tetragonal ZnCuBaGe2 in #119 | HSE12 | density of states within about 0.2 eV of the Fermi level 0.219 states/eV per atom | shear modulus (Hill average) 47.60 GPa | Young's modulus (Hill average) 114.3 GPa | elastic constant C11 120.9 GPa | elastic constant C12 32.42 GPa | elastic constant C13 39.34 GPa
trigonal Cd2SrAs2 in #164, under uniaxial strain of +1.6% in the [0001] direction | r2SCAN | mean transverse strain -0.318 %
tetragonal Sn4Ti5Hf in #83, (001) in-plane biaxial strain of +1.5%, no out-of-plane cell relaxation | r2SCAN | density of states within about 0.2 eV of the Fermi level 0.870 states/eV per atom | energy relative to the unstrained cell 7.052 meV/atom | mean in-plane stress, positive in tension 3.982 GPa
Co5Ni3Pt2 in Amm2 | PBEsol+DMFT | largest lasting moment of a d shell in the paramagnet 1.167 μB | largest instantaneous moment of a d shell 1.748 μB | mass enhancement of the quasiparticles 2.532
hexagonal TlLaSeTe in #187 | PET-OMat-S (machine-learned potential) | shear modulus (Hill average) 14.96 GPa | Young's modulus (Hill average) 38.59 GPa | elastic constant C11 51.67 GPa | elastic constant C12 20.57 GPa | elastic constant C13 20.66 GPa | elastic constant C33 48.40 GPa
trigonal Nb2MgO6 in #162, with the lattice vectors of MgV2O6 | GW (G₀W₀@r2SCAN) | theoretical band gap 4.81 eV; vs experiment: unstrained Nb2MgO6 (Pbcn): optical gap 4.2 eV (single crystal, 15 K, optical absorption edge)
monoclinic Mn4P3 in #12, at 12 gigapascals | r2SCAN+rVV10 | net magnetic moment 1.26 μB/atom
tetragonal BeO in #136 | LDA (VWN) | mean electron effective mass 0.61 m_e
monoclinic PuNaKCl6 in #8, +1% equibiaxial strain in (001) | BEEF-vdW | net magnetic moment 0.44 μB/atom
rhombohedral AlCu3Ni3Ag in #160 | EAM (force field) | volume 13.2 Å³/atom
Mg3Al2S6 in R3 | AK13 | mean electron effective mass 1.52 m_e
InAl2Sb3 in Imm2 | PBEsol | formation energy -0.10 eV/atom
VPSe in Immm, +2.25% biaxial strain in the (001) plane | HSE06 | theoretical band gap 0.00 eV
TiIrRhCd in F-43m | r2SCAN+SOC (remark: doubtful: it includes the strain energy of another functional's geometry) | formation energy -0.54 eV/atom
trigonal Ge2As2Te5 in #164, under uniaxial strain of +1% in the [0001] direction | rev-vdW-DF2 | energy relative to the unstrained cell 0.289 meV/atom | uniaxial stress, positive in tension 0.351 GPa
trigonal Nb2SSeTe2 in #156, P3m1-ordered, unlike-pair fraction 0% | r2SCAN+rVV10 | density of states within about 0.4 eV of the Fermi level 0.727 states/eV per atom